Calculations on Mg2SnSiN4 in Pmn21 with HSE yield a calculated direct band gap of 3.06 eV.
With HSE, we obtain for ilmenite-type calcium stannate a calculated direct band gap of 5.08 eV and a calculated E_g (with SOC) of 4.80 eV. Measurements on it find a band gap of 4.4 eV (powder, optical absorption).
With HSE, we obtain for Ba2CuO2Cl in R-3m a calculated direct band gap of 3.95 eV, a calculated E_g (with SOC) of 3.93 eV, a mass per unit volume of 4.47 g/cm^3 and an energy relative to competing phases of -71 meV/atom.
With HSE, we obtain for RaCaF4 in Cmc21 a calculated direct band gap of 8.29 eV.
With HSE, we obtain for Tl2SiSe3 in P-1 a calculated direct band gap of 2.20 eV.
With HSE, we obtain for CuGaTeSe in I212121 a calculated direct band gap of 1.18 eV. In experiments on CuGaTeSe (I-42d), the band gap is 1.4 eV (film, optical transmittance and reflectance).
Calculations on ordered RuSe0.5S1.5 in R-3 with HSE yield a calculated direct band gap of 1.63 eV.
Calculations on K2MnCr2S6 in Cm with HSE yield a calculated direct band gap of 1.42 eV.
Calculations on Sr2GeO4 (strontium orthogermanate) in Fd-3m with HSE yield a calculated direct band gap of 3.30 eV, a mass per unit volume of 4.98 g/cm^3 and an energy relative to competing phases of 252 meV/atom.
Calculations on Al5P3Se3 in Cm with HSE yield a calculated direct band gap of 2.15 eV, a calculated E_g (with SOC) of 2.11 eV, a mass per unit volume of 3.13 g/cm^3 and an energy relative to competing phases of 41 meV/atom.
Calculations on Ag2CdGeTe4 in I-4 with r2SCAN+rVV10 yield a calculated direct band gap of 0.36 eV.
With HSE, we obtain for Nd4OS4Cl2 in Cmc21 (remark: 4f levels left out) a calculated direct band gap of 3.79 eV and a calculated E_g (with SOC) of 3.77 eV.
With HSEsol, we obtain for Bi2Ge2Se5 in P-3m1 a calculated direct band gap of 0.74 eV, a mass per unit volume of 6.95 g/cm^3 and an energy relative to competing phases of 32 meV/atom.
Calculations on Na6SnBr8 in Fm-3m with HSE yield a calculated direct band gap of 4.07 eV, a mass per unit volume of 3.38 g/cm^3 and an energy relative to competing phases of 4 meV/atom.
With HSE, we obtain for Ca2Si5N8 in Cc a calculated direct band gap of 4.90 eV.
With HSE, we obtain for BaYAgSe3 in Cmcm a calculated direct band gap of 2.38 eV.
Calculations on Cu3VSe4 (copper vanadium selenide) in P-43m with HSE yield a calculated direct band gap of 2.00 eV.
Calculations on Cs2SnAs2 in Ibam with r2SCANh yield a calculated direct band gap of 2.04 eV, a calculated E_g (with SOC) of 1.76 eV, a mass per unit volume of 4.40 g/cm^3 and an energy relative to competing phases of -61 meV/atom.
Calculations on La3AgSnSe7 in P63 with HSE yield a calculated direct band gap of 2.33 eV.
With HSE, we obtain for scheelite-type RbTcO4 in I41/a a calculated direct band gap of 4.93 eV and a calculated E_g (with SOC) of 4.93 eV.
With HSE, we obtain for Sr3Ga4O9 in P-1 a calculated direct band gap of 4.73 eV, a mass per unit volume of 4.67 g/cm^3 and an energy relative to competing phases of -15 meV/atom.
With HSE, we obtain for Sr12Al14O33 (S12A7) in I-4 a calculated direct band gap of 2.92 eV, a mass per unit volume of 3.48 g/cm^3 and an energy relative to competing phases of 11 meV/atom.
With HSE, we obtain for Mg2AsN3 in Cmc21 a calculated direct band gap of 4.05 eV.
Calculations on NaAgO in I4/mmm with HSE yield a calculated direct band gap of 2.60 eV, a mass per unit volume of 4.66 g/cm^3 and an energy relative to competing phases of -61 meV/atom.
Calculations on Bi2Se2S in Pnma with r2SCAN+rVV10 yield a calculated direct band gap of 1.27 eV.
Calculations on Ag2CdSiS4 in Pc with HSE yield a calculated direct band gap of 2.64 eV. Measurements on Ag2CdSiS4 (Pmn21) find a band gap of 2.56 eV (powder, diffuse reflectance).
Calculations on PaV3O6 in R3 with HSE yield a calculated direct band gap of 1.23 eV.
Calculations on Na2NbF6 in P42/mnm with HSE yield a calculated direct band gap of 2.43 eV.
Calculations on SbCl4F in I-4 with HSE yield a calculated direct band gap of 2.84 eV.
Calculations on La3Cu3Sb4 in I-43d with HSE yield a calculated direct band gap of 0.58 eV, a mass per unit volume of 7.54 g/cm^3 and an energy relative to competing phases of -41 meV/atom.
With HSE06+D3, we obtain for wurtzite-stannite Ag2HgSnSe4 a calculated direct band gap of 0.51 eV, a mass per unit volume of 6.56 g/cm^3 and an energy relative to competing phases of 13 meV/atom. When it is measured, the density is 6.523 g/cm³ (orthorhombic, calculated from X-ray cell).
With r²SCAN, we obtain for Sr3CoN3 in P63/m a calculated direct band gap of 0.27 eV.